First-principles data

formula & space group & case & theory & result & measured \\
\hline
MnO & R$\bar{3}$m & neutral vacancy on the Mn sublattice ($\mathrm{V_{Mn}}$), 28-atom cell & PBEsol & average outward displacement of the defect's nearest neighbors 0.250 Å; maximum host-atom displacement 0.270 Å & - \\
rock salt ClLi & Fm$\bar{3}$m & - & optB88-vdW & cell volume per atom 17.0 Å³ per atom & volume = 17.00 Å³/atom (diffraction) \\
N$_{3}$NbTa$_{2}$ & P$\bar{6}$ & Hf-for-Nb substitution ($\mathrm{Hf_{Nb}}$), 1 in 6 & PET-OMat-S (machine-learned potential) & substitution energy E$_{sub}$ -1.43 eV & - \\
O$_{4}$SiTi & F$\bar{4}$3m & Al-for-Si substitution ($\mathrm{Al_{Si}}$), 25% Al & PBE & cell parameter a 8.026 Å; mean dopant–neighbour distance over the 4 closest atoms 1.756 Å; atomic volume change ΔΩ/Ω$_{0}$ 2.859 % & - \\